| crystal | space group | case | measured | method | remark | result |
|---|---|---|---|---|---|---|
| TaNbCSi | #160 | - | - | PBEsol | doubtful: it includes the strain energy of another functional's geometry | energy of formation -0.46 eV per atom |
| Ba₂HfO₄ | #139 | -3% [001] uniaxial strain | - | PBE | - | computed smallest direct gap 3.513 eV |
| Cd₄ZnTe₅ | #8 | (001) in-plane biaxial strain of -0.5% | Cd0.8Zn0.2Te (alloy, F-43m): optical gap = 1.57 eV (300 K, transmission cut-on energy, optical transmission) | PBE | - | computed band gap 0.84 eV |
| Au₃CuSn₄ | #10 | -1% [001] uniaxial strain | - | PBEsol | - | density of states within about 0.2 eV of the Fermi level 0.328 states/eV per atom; energy relative to the unstrained cell 0.314 meV/atom; uniaxial stress, positive in tension -0.553 GPa |
| Fe₅Ni₂ | #12 | (001) in-plane biaxial strain of -1.2% | - | PBE | doubtful | energy relative to the unstrained cell 4.110 meV/atom |
| PbZnTe₂ | #115 | - | - | GW (G0W0@PBE) | - | computed band gap 0.71 eV |
| TiSn₂S₄Se₂ | - | two-dimensional structure | - | WC | doubtful | electron affinity 5.81 eV |
| Na4H3F | Pm-3m | -1% uniaxial strain along [110] | - | PET-OMat-S (machine-learned potential) | - | energy relative to the unstrained cell 0.227 meV/atom; uniaxial stress, positive in tension -0.540 GPa |
| Hf3Ni2Si3 | Cmcm | +1.6% biaxial strain in the (010) plane | - | r2SCAN | - | density of states within about 0.4 eV of the Fermi level 0.496 states/eV per atom; energy relative to the unstrained cell 6.775 meV/atom; mean in-plane stress, positive in tension 4.523 GPa |
| V₄AlN₃ | #194 | - | - | PBEsol | - | density 5.604 g/cm³; mean distance to the nearest neighbour 2.081 Å; lattice constant a 2.900 Å; lattice constant c 22.19 Å; mean distance from the V site to its first shell of neighbours 2.015 Å |
| CaIrO3 | Cmcm | +1% biaxial strain in the (001) plane | CaIrO3 (Cmcm): a = 3.136, b = 9.883, c = 7.299 Å (293 K, diffraction, on the paper's own axes) | PBE | - | lattice constant a 3.242 Å; lattice constant b 9.951 Å; lattice constant c 7.315 Å; density 7.891 g/cm³; mean distance to the nearest neighbour 2.092 Å; shortest distance from Ca to its first shell of neighbours 2.336 Å |
| La2NiVO6 | P4/mmm | - | - | MS2 | - | density of states within about 0.2 eV of the Fermi level 0.237 states/eV per atom; spin polarisation near the Fermi level 99.87 %; largest spin moment on one atom 1.421 μB |
| cinnabar (HgS) | #154 | - | HgS (sphalerite, F-43m): electron mass = 0.045 m_e | GLLB-SC | - | mean electron mass 0.61 electron masses |
| CoZrH₃ | #63 | ferromagnetic (001) planes stacked antiferromagnetically | - | LDA (VWN) | - | net moment 0.00 μB per atom |
| Ta₃VO₁₀ | #6 | at a pressure of 20 GPa | - | PBEsol | - | computed band gap 1.73 eV |
| Ag6CS | P-6m2 | - | - | PBEsol | - | computed band gap 0.00 eV |
| MnCl₃ | #153 | - | - | rVV10 | not the ground state; without LO-TO splitting | top optical phonon 357 cm⁻¹ |
| LuYNi₄Si₄ | #12 | - | - | SevenNet-l3i5 (machine-learned potential) | - | lowest optical phonon at the zone centre (negative if imaginary) 96.34 cm⁻¹ |
| Ag₂CuSn | #156 | at a pressure of 5 GPa | - | PBEsol | - | computed band gap 0.00 eV |
| HfTaN₂ | #187 | - | - | PBE | doubtful | mean Fermi velocity 4.808 10⁵ m/s |
| La2Ru3Fe3Si4 | P2/m | - | - | PBEsol | - | lowest optical phonon at the zone centre (negative if imaginary) -72.72 cm⁻¹ |
| LiAg2Al | Fm-3m | - | volume = 15.74 Å³/atom (diffraction) | r2SCAN | - | volume 15.5 Å³ per atom |
| smithsonite (ZnCO3) | R-3c | - | - | WC | - | computed band gap 3.67 eV |
| ZrVCl₆ | #225 | - | - | SevenNet-0 (machine-learned potential) | not the ground state | volume 31.6 Å³ per atom |